CeZn (Pm-3m): theory against experiment

Band gap. Calculations give 0.00 eV with r²SCAN. Measurements give 0 eV (CsCl type, a metal, no gap).

Volume. Calculations give 24.9 Å³/atom with r²SCAN. Measurements give 25.33 Å³/atom (diffraction).